- BaCdSnH2 [P3m1]: GGA-PBE (remark: doubtful: it includes the strain energy of another functional's geometry) formation enthalpy -0.4 eV/atom
- Ga$_{4}$PSb$_{3}$ [No. 25]: DFT-LDA (remark: doubtful: it includes the strain energy of another functional's geometry) formation enthalpy -0.2 eV/atom
- InGa$_{3}$Al$_{2}$N$_{6}$ [No. 156]: r²SCAN+D3(BJ) (remark: doubtful: it includes the strain energy of another functional's geometry) formation enthalpy -0.8 eV/atom
- lithium metatantalate [No. 167]: GGA-PBE formation enthalpy -2.7 eV/atom; vs lab value: LiTaO3 (rhombohedral, R3c): formation enthalpy = -1416 kJ/mol (powder, 298 K, oxide melt solution calorimetry with thermochemical cycle)